First-principles data

1. Na₅AuCl₄ (space group C2/m): PET-OMAD-S+D3(BJ) (machine-learned potential) (remark: without LO-TO splitting) top zone-centre optical mode 220 cm⁻¹
2. BaCaTaNbO₆ (space group F4̄3m): PBEsol average volume per atom 13 Å3/atom
3. CoPt₃Ni₄ (space group Imm2), +1% biaxial strain parallel to (100): PBEsol+DMFT largest long-lived d-shell local moment in the paramagnetic state 1.455 μB, maximum instantaneous local moment of a d shell 1.843 μB, quasiparticle mass renormalization 2.386
4. Ca₄Sn₂S₃O₅ (space group Pm), -0.5% biaxial strain parallel to (001): r2SCAN average electron effective mass 0.35 m0
5. Fe2P2O7 (space group C2/m), +0.5% uniaxial strain along [010]: LDA average volume per atom 10 Å3/atom [lab value: unstrained Fe2P2O7 (P21/c): volume 10.37 Å³/atom (296 K, diffraction)]
6. MgAgCd2Te4 (space group Ama2): SOGGA electronic DOS in a window of about ±0.4 eV centered on the Fermi energy 0.437 states/eV per atom
7. PdNi₅ (space group C2/m): vdW-DF2 electronic DOS in a window of about ±0.2 eV centered on the Fermi energy 1.589 states/eV per atom, spin polarisation of the electronic states near the Fermi level -78.80 %, maximum local spin moment 0.641 μB
8. sudovikovite (PtSe₂), +2.25% (0001) biaxial strain, out-of-plane dimension fixed: r2SCAN+D3(BJ) (remark: without LO-TO splitting) top zone-centre optical mode 223 cm⁻¹
9. Mg₂Cd₂ZnS₅ (space group P1), P1-type order, 55% pairs of dissimilar atoms: HSE06 formation energy from the elements -1.1 eV per atom
10. Ni₅Si (space group C2/m): WC net spin moment 0.1 Bohr magnetons per atom
11. Y₄SiGeTe₂ (space group Cmmm): optB88-vdW (remark: doubtful: it includes the strain energy of another functional's geometry) ΔE relative to the P2/m configuration 98.78 meV/atom
12. PuCo₂ (space group Fd3̄m): optPBE-vdW net spin moment 0.0 Bohr magnetons per atom